Calculated properties

According to PET-OMAD-S (machine-learned potential), Au1 In1 Sn2 [P4mm] ((001) plane strained biaxially by +0.5%) has a volume of 23 Å³ per atom.

At the DFT-r2SCAN level, KBiZr2O6 [P4/mmm] shows a density of 6.210 g/cm³, a mean distance to the nearest neighbour of 2.224 Å, a lattice constant a of 4.125 Å, a lattice constant c of 8.275 Å and a mean distance from the Zr site to its 6 nearest neighbours of 2.077 Å.

According to PBE0@PBE, O4 S1 Zn2 [P2/c] has a calculated band gap of 4.3 eV.

At the DFT-PBEsol level, N3 Ta1 W2 [P-6m2] (uniaxially strained by +1% along [0001]) shows a mean transverse strain of -0.258 %.

At the PBEsol+D3(BJ) level, cuprite (Cu2O) shows a calculated smallest direct gap of 0.556 eV. In experiments on Cu2O (Pn-3m), the band gap is 2.0 eV (0 K).

At the PBE+U level, Ca4 O9 V2 [P63/m] shows a formation energy of -3.0 eV per atom.

According to DFT-PBE, C1 Hf4 N3 [C2/m] ((001) plane strained biaxially by -1.5%) (remark: doubtful) has an energy relative to the unstrained cell of 9.521 meV/atom.

At the DFT (LDA) level, beta-LiAl shows a density of states within about 0.2 eV of the Fermi level of 0.182 states/eV per atom and a mean Fermi velocity of 5.368 10⁵ m/s.

At the DFT-PBEsol level, ordered Mg0.25Zn0.75O [R3m] (uniaxially strained by -2% along [1-100]) shows a calculated smallest direct gap of 0.954 eV. As measured, Mg0.25Zn0.75O (alloy, wurtzite, P63mc) has a band gap of 3.8 eV (film, 300 K, optical absorption).

At the SevenNet-0 (machine-learned potential) level, Gd1 Sc1 Te2 [R-3m] shows a lowest optical phonon at the zone centre (negative if imaginary) of 77.37 cm⁻¹.

At the DFT-PBEsol level, K3 Na1 O6 Te2 [P-3] shows an electron effective mass of 1.17 electron masses.

According to DFT-PBEsol, Ba1 O6 Pb1 Zr2 [P4/mmm] (uniaxially strained by -1.5% along [110]) (remark: doubtful) has a hole mass (harmonic mean over directions) of 1.496 m_e.

According to DFT-PBE, stannite Cu2MnSnS4 (+1.5% [100] uniaxial strain, lateral dimensions fixed) has a calculated band gap of 0.0 eV. Experimentally, unstrained Cu2MnSnS4 (stannite, I-42m) has a band gap of 1.59 eV (direct).

At the DFT-PBEsol level, K2PtC2 [P-3m1] (+4.5% biaxial strain in the (11-20) plane) shows an energy relative to the unstrained cell of 48.31 meV/atom and a mean in-plane stress, positive in tension of 7.082 GPa.

According to PET-MAD-S 1.6 (machine-learned potential), Ge7 Si6 Sn1 [R3m] (uniaxially strained by +1% along [0001]) has an energy relative to the unstrained cell of 0.888 meV/atom and a uniaxial stress, positive in tension of 1.297 GPa.

According to DFT-PBEsol, SnCO4 [Cc] (+2% biaxial strain in the (001) plane, other dimensions held) has a calculated smallest direct gap of 2.512 eV.